First-principles data

formula, symmetry, system, functional, calculated E_gap [eV], lab value
CoPt2Ge2, #38, at 2.5 GPa, PBEsol, 0.00, -
SnMn6GeC2, #123, +3% uniaxial strain along [001], PBE, 0.00, -
Sn2ZnMgO6, #146, +2.4% biaxial strain in the (0001) plane, HSE06@PBE, 3.42, -
Ta2LiNaS6, #65, -, r²SCAN, 0.00, -
PbGeSi2O8, #156, -, PBE, 1.09, -
Mn2FeCSi, #123, -, LDA, 0.00, -
MoWS4, -, freestanding sheet, HSE06@PBE, 2.39, -
InGaN2, P-4m2, -, PBE0@PBE, 1.97, "In0.5Ga0.5N (alloy, wurtzite, P63mc): band gap = 1.75 eV (film, 295 K, optical absorption)"